{"compound": "Ir3RuO8", "space_group": "R-3", "method": "PBEsol", "remark": "doubtful: the average over energy may be far from the value at the Fermi level itself, and can even change the other way", "average DOS within approximately ±0.4 eV of the Fermi level [states/eV per atom]": 0.603}
{"compound": "Ir₂TiCaGe", "space_group": "I4̄m2, no. 119", "system": "neutral vacant iridium site (Va_Ir), supercell size: 25 atoms", "method": "r2SCAN+SOC", "average DOS within approximately ±0.4 eV of the Fermi level [states/eV per atom]": 0.651}
{"compound": "TaAg6Pt2", "space_group": "Immm", "method": "PBEsol", "atomic volume [Å3/atom]": 16.4}
{"compound": "V₂OF₄", "space_group": "P1̄, no. 2", "system": "neutral oxygen self-interstitial (Oᵢ), relative to the pure elements, supercell of 28 atoms", "method": "HSE06", "formation enthalpy [eV]": 0.48}
{"compound": "Al₂La₄O", "space_group": "I4/mmm, no. 139", "method": "r2SCAN", "formation energy per atom [eV per atom]": -1.05}
{"compound": "ordered Zr₀.₇₅Ti₀.₂₅S₂", "space_group": "R3̄m, no. 166", "system": "atomically thin sheet, 1L nanosheet", "method": "r2SCAN+D3(BJ)", "E_vac − E_CBM [eV]": 5.61}
{"compound": "ordered PbSe₀.₅Te₀.₅", "space_group": "C2/m, no. 12", "method": "BEEF-vdW", "calculated E_gap [eV]": 0.65, "experiment": "PbSe0.5Te0.5 (alloy, Fm-3m): band gap 0.3 eV (300 K, optical gap)"}
{"compound": "Mo₂TaTi", "space_group": "Cmcm, no. 63", "system": "(001) slab, thickness t = 9.0 Å", "method": "LDA", "remark": "doubtful: it includes the strain energy of another functional's geometry", "γ_surf [J m-2]": 2.67}
{"compound": "SnGaAg₂Sr", "space_group": "Imm2, no. 44", "system": "(010) slab, thickness t = 9.0 Å", "method": "PBEsol", "γ_surf [J m-2]": 0.88}
{"compound": "NaPoSe₂", "space_group": "I4₁/amd, no. 141", "system": "(101) slab, thickness t = 5.3 Å", "method": "PBEsol", "WF [eV]": 4.31}
{"compound": "In₅Ag", "space_group": "P4/mmm, no. 123", "system": "(110) slab, thickness t = 9.2 Å", "method": "PBEsol", "γ_surf [J m-2]": 0.53}
{"compound": "GaRuU", "space_group": "P31m, no. 157", "system": "neutral vacant gallium site (Va_Ga), relative to the pure elements, supercell of 27 atoms", "method": "r2SCAN", "remark": "doubtful: it includes the strain energy of another functional's geometry", "formation enthalpy [eV]": 2.54}